Calculated properties

| crystal | symmetry | system | method | remark | result | experimental value |
|---|---|---|---|---|---|---|
| Mg₄ZnO₅ | I4/m, tetragonal | - | rigid-ion Morse (force field) | - | volume 9.4 A^3/atom | - |
| Ca2PtH4 | I4/mmm | - | r²SCAN | - | harmonic mean of the directional hole effective masses 0.332 m_e | - |
| PdPt₂Bi₂ | R3̄m, rhombohedral | - | r²SCAN | without LO-TO splitting | highest optical phonon frequency at Γ 157 cm-1 | - |
| Ag₅Sn | R32, rhombohedral | under biaxial strain of +1.2% in the (101̄0) plane | r²SCAN | - | lowest optical-branch frequency at the BZ center (negative for an imaginary mode) 56.97 cm-1 | - |
| KLi2F3 | Immm | -1.6% biaxial strain in the (010) plane | evGW0@PBEsol | - | calculated band gap 11.85 eV | - |
| Zr2Mo3Ir | R-3m | - | SevenNet-l3i5 (machine-learned potential) | - | C44 44.52 GPa; VRH Poisson's ratio 0.424; aggregate compressional wave velocity VP 5.143 km s⁻¹; S-wave velocity of the polycrystalline material 1.870 km s⁻¹; Debye temperature from elastic constants 241.2 K | - |
| LiCd₂InTeSe₃ | Cm, monoclinic | - | PET-MAD-S 1.6+D3(BJ) (machine-learned potential) | - | S-wave velocity of the polycrystalline material 1.658 km s⁻¹; Debye temperature from elastic constants 181.5 K | - |
| ScPtNiZn | F222, orthorhombic | - | HSE06 | - | DOS within ~0.4 eV of EF 0.311 states/eV per atom | - |
| CdAs₂ | I4₁22, tetragonal | under biaxial strain of -3% in the (110) plane | HSE06 | - | calculated band gap 1.02 eV | unstrained CdAs2 (I4122): band gap 1.0 eV (approximate value, crystalline) |
| TaWMo₄ | Cmmm, orthorhombic | - | PET-OMat-S (machine-learned potential) | - | lowest optical-branch frequency at the BZ center (negative for an imaginary mode) 138.5 cm-1 | - |
| Li₂MgCdAs₂ | P4̄m2, tetragonal | - | r²SCAN | - | calculated band gap 1.35 eV | - |
| Ca₂ScNbO₆ | Fm3̄m, cubic | - | LDA | - | calculated band gap 2.65 eV | - |
| InVO4 | Cmcm | - | TASK | - | calculated band gap 4.04 eV | - |
| SnCdS2 | R-3m | - | HSE06 | - | formation enthalpy -0.48 eV/atom | - |
| InGaAsSb | P4̄m2, tetragonal | - | LAK | doubtful: it includes the strain energy of another functional's geometry | formation enthalpy -0.32 eV/atom | - |
| Sr2AuO2Br | R-3m | - | BLYP | without LO-TO splitting | highest optical phonon frequency at Γ 540 cm-1 | - |
| W3NbMo2Ru3Ni3 | P-1 | - | PBEsol | - | volume 13.8 A^3/atom | - |
| Ag₃Sb | Pmmn, orthorhombic | under biaxial strain of +0.75% in the (010) plane | PET-OMat-S (machine-learned potential) | - | volume 19.9 A^3/atom | unstrained Ag3Sb (Pmmn): volume 19.03 Å³/atom (diffraction) |
| In₃B₂P₂Sb₃ | R3m, rhombohedral | - | PET-OMAD-S (machine-learned potential) | - | lowest optical-branch frequency at the BZ center (negative for an imaginary mode) 24.61 cm-1 | - |
| Ca₂Co₂BSi | Immm, orthorhombic | under biaxial strain of -2% in the (100) plane | PET-OMAD-S (machine-learned potential) | - | volume 17.0 A^3/atom | - |
| InGaScAsS3 | Cm | - | GW (G0W0@r²SCAN) | - | calculated band gap 1.80 eV | - |
| InGa₇Se₆S₂ | P3m1, trigonal | under uniaxial strain of +1% in the [112̄0] direction | r²SCAN+D3(BJ)-ATM | - | calculated band gap 1.30 eV | - |
| Mn₅Ni | P6̄2m, hexagonal | - | PBEsol | without LO-TO splitting | highest optical phonon frequency at Γ 303 cm-1 | - |
| Al₃TiRh₄ | P4/mmm, tetragonal | - | PET-OMAD-S (machine-learned potential) | without LO-TO splitting | highest optical phonon frequency at Γ 382 cm-1 | - |
| GaAlPSb | I2₁2₁2₁, orthorhombic | - | HSE06 | - | calculated band gap 1.12 eV | - |
| RbCsI2O6 | Pm | - | PBEsol | - | volume 18.8 A^3/atom | - |
| Ca2MgSbBi | Cmc21 | - | PET-OMAD-S+D3(BJ) (machine-learned potential) | without LO-TO splitting | highest optical phonon frequency at Γ 277 cm-1 | - |
| Ti₄Fe | I4/m, tetragonal | under biaxial strain of +0.8% in the (001) plane | PBEsol | - | lowest optical-branch frequency at the BZ center (negative for an imaginary mode) 93.88 cm-1 | - |
| CsRb2NaF4 | Imm2 | - | r²SCAN+D3(BJ) | - | lowest optical-branch frequency at the BZ center (negative for an imaginary mode) 21.14 cm-1; direction-averaged optical dielectric constant 2.091; directionally averaged long-wavelength refractive index 1.446 | - |
| InSc | P4/mmm, tetragonal | - | r²SCAN | - | electron-phonon resistivity at 300 K 20.1 micro-ohm cm | - |
| Ca2ZnTe3 | P-3m1 | - | r²SCAN | - | lowest optical-branch frequency at the BZ center (negative for an imaginary mode) 22.53 cm-1; direction-averaged optical dielectric constant 7.790; directionally averaged long-wavelength refractive index 2.791 | - |
| AlZn₃ | R3̄m, rhombohedral | under biaxial strain of +3% in the (0001) plane | r²SCAN | doubtful: the k-mesh, or the interpolation on it, may be too coarse | strain-induced change in total energy 7.933 meV per atom; average in-plane stress (tensile positive) 1.669 GPa | - |